DFT-r2SCAN predicts that HfZrGe2O8 (C222) has a density of 6.103 g/cm³, a mean distance to the nearest neighbour of 1.925 Å, a lattice constant a of 5.400 Å, a lattice constant b of 10.13 Å, a lattice constant c of 5.401 Å and a mean distance from the Ge site to its 6 nearest neighbours of 1.923 Å.

rev-vdW-DF2 gives Sn4WS2Se8 (P3m1) a density of 6.117 g/cm³, a mean distance to the nearest neighbour of 2.665 Å, a lattice constant a of 3.740 Å, a lattice constant c of 30.35 Å and a mean distance from the W site to its 6 nearest neighbours of 2.568 Å.

DFT-PBEsol predicts that Ge2BiTaO6 (Amm2) has a density of 6.915 g/cm³, a mean distance to the nearest neighbour of 1.922 Å, a lattice constant a of 7.933 Å, a lattice constant b of 6.668 Å, a lattice constant c of 5.730 Å and a mean distance from the Ge site to its 3 nearest neighbours of 1.961 Å.

DFT-PBE predicts that HfTaNbC3 (P-3m1) (P-3m1-ordered, unlike-pair fraction 0%) has a density of 11.60 g/cm³, a mean distance to the nearest neighbour of 2.258 Å, a lattice constant a of 3.207 Å and a lattice constant c of 15.70 Å.

In experiments on Cu2ZnGeSe4 (I-42m), the density is 5.52 g/cm³ (stannite, X-ray) and a = 5.606 Å (reported as stannite, Cu/Zn disorder likely, X-ray diffraction). DFT-PBEsol predicts that stannite-type Cu2ZnGeSe4 has a density of 5.636 g/cm³, a mean distance to the nearest neighbour of 2.386 Å, a lattice constant a of 5.558 Å, a lattice constant c of 11.08 Å and a mean distance from the Se site to its 4 nearest neighbours of 2.405 Å.

In the lab, unstrained WO3 (P21/c) shows a density of 7.16 g/cm³. DFT-PBEsol gives ReO3-type WO3 ((001) biaxial strain, ε = +0.75%) a density of 6.945 g/cm³, a mean distance to the nearest neighbour of 1.904 Å, a shortest distance from O to its first shell of neighbours of 1.896 Å, a longest distance from O to its first shell of neighbours of 1.912 Å and a strain normal to the (001) plane of -0.104 %.

DFT-PBE gives ordered Zr1.5Ti0.5N (Imma) (Imm2 site ordering) a density of 6.364 g/cm³, a mean distance to the nearest neighbour of 2.190 Å, a lattice constant a of 6.477 Å, a lattice constant b of 7.652 Å and a lattice constant c of 7.361 Å.

In experiments on PbSe (NaCl type, Fm-3m), the density is 8.274 g/cm³ (300 K). DFT-PBEsol gives PbSe (F-43m) a density of 6.106 g/cm³, a mean distance to the nearest neighbour of 2.935 Å, a lattice constant a of 6.777 Å and a mean distance from the Pb site to its 4 nearest neighbours of 2.935 Å.

DFT-PBEsol gives Sc2YLuO6 (P3m1) a density of 6.317 g/cm³, a mean distance to the nearest neighbour of 2.145 Å, a lattice constant a of 3.483 Å, a lattice constant c of 11.25 Å and a mean distance from the Sc site to its 7 nearest neighbours of 2.252 Å.

DFT-PBEsol predicts that Li4OS (P-43m) has a density of 1.236 g/cm³, a mean distance to the nearest neighbour of 1.846 Å, a lattice constant a of 4.670 Å and a mean distance from the Li site to its 2 nearest neighbours of 2.022 Å.

When Ag2O (Pn-3m) is measured, the density is 7.1 g/cm³ (293 to 298 K). DFT-PBEsol predicts that Ag2O (Fm-3m) has a density of 8.526 g/cm³, a mean distance to the nearest neighbour of 2.447 Å, a lattice constant a of 5.652 Å and a mean distance from the Ag site to its 4 nearest neighbours of 2.447 Å.

Experimentally, InP (P63mc) has a = 4.142, c = 6.801 Å (nanostructure, X-ray diffraction). Experimentally, InP (zincblende, F-43m) has a density of 4.78 g/cm³. DFT-PBE gives wurtzite InP (P63mc) a density of 4.595 g/cm³, a mean distance to the nearest neighbour of 2.575 Å, a lattice constant a of 4.201 Å, a lattice constant c of 6.893 Å and a mean distance from the P site to its 4 nearest neighbours of 2.577 Å.

DFT-PBEsol predicts that In2BPSb2 (Imm2) has a density of 5.646 g/cm³, a mean distance to the nearest neighbour of 2.459 Å, a lattice constant a of 3.939 Å, a lattice constant b of 4.149 Å, a lattice constant c of 18.53 Å and a mean distance from the B site to its 4 nearest neighbours of 2.283 Å.

DFT-PBE predicts that Sr2ZrRuO6 (I4/m) has a density of 5.809 g/cm³, a mean distance to the nearest neighbour of 2.136 Å, a lattice constant a of 5.697 Å, a lattice constant c of 8.164 Å and a shortest distance from Ru to another atom of 1.997 Å.

DFT-PBEsol predicts that GeBiSbSe4 (I-4m2) has a density of 6.489 g/cm³, a mean distance to the nearest neighbour of 2.798 Å, a lattice constant a of 5.712 Å, a lattice constant c of 11.28 Å and a mean distance from the Se site to its first shell of neighbours of 2.847 Å.

DFT-r2SCAN gives Hg4SeSTe2 (P4/mmm) a density of 9.529 g/cm³, a mean distance to the nearest neighbour of 2.928 Å, a lattice constant a of 5.897 Å, a lattice constant c of 5.855 Å and a mean distance from the Hg site to its 6 nearest neighbours of 2.942 Å.